DFT results

Formula  Symmetry  System  Method  Calculated band gap [eV]  lab value
Ca3SeTe2  Immm  -  HSE06  2.37  -
RhNaRb2I4Br2  C2/m  -  DD-r2SCANH  3.23  -
RhFeLaSi2  F222  -  HSE06  0.00  -
Cd3MgS3Se  P3m1  -1.2% biaxial strain in the (0001) plane  SCAN0  2.85  -
Y2Te3 (yttrium(III) telluride)  R-3c  -  HSE06  1.92  -
Zn2CuAg  P4/mmm  -  HSE03  0.00  -
CSi9  I-4  -  B1WC  1.48  -
L-Mg2NF  -  -1% biaxial strain in the (110) plane  LDA  2.24  -
WSrS4  I41/a  on the lattice of CaWS4  HSE06  1.91  -
AgZnSr  P-6m2  on the lattice of SrAuAg  HSE06  0.00  -
MgCd2F6  P-31m  on the lattice of MgZn2F6  DD-RSH-CAM  10.07  -
AgLaTe  P4/nmm  +1.5% uniaxial strain along [100]  r2SCAN+SOC  0.00  -
Ta2As3P  P1  -  GAM  0.00  -
Au2Cu  P4/nmm  -  HSE06  0.00  -
PbRhZrLi  F-43m  -  LDA  1.31  -
NbNiGe  P4/nmm  -  HSE06  0.00  -
Ba2NaSbO  P4/mmm  -  HSE06  0.39  -
Ca2ZnSnN  P4/mmm  on the lattice of Ca2MgSnN  r2SCAN  0.00  -
In2NaI3  Immm  -  PBE0+SOC  2.66  -
Ta2InAl  I-4m2  on the lattice of Zr2InAl  HISS+SOC  0.00  -
Sr4Br3Cl5  Pm  -  HSE06  6.16  -
Na2RbSbSeS3  Cm  on the lattice of CsNa2SbSeS3  DD-PBE0  4.05  -
B2AsN  P-4m2  at 8 GPa  B3PW91  1.17  -
MoRhCu  Imm2  -  HSEsol  0.00  -
Cs2SiCl5Br  I4mm  on the lattice of Cs2GeCl5Br  PBE0  4.88  -
In2AlRbI6  R3  -  r2SCAN  2.21  -
Li4NI  P4/nmm  -  HSE06+D3  1.21  -
Cu2HgSnSe3Te  Cm  -  r2SCAN+D3(BJ)-ATM  0.00  -
Si2AsN3  P21  -  SCAN  2.25  -
2H-tungsten diselenide  -  -  mTASK  1.50  band gap 1.2 eV (2H)
CdZr3C  Pm-3m  on the lattice of Zr3InC  HSE03  0.00  -
ZnMg5Se6  Cm  -  PBEsol  2.16  -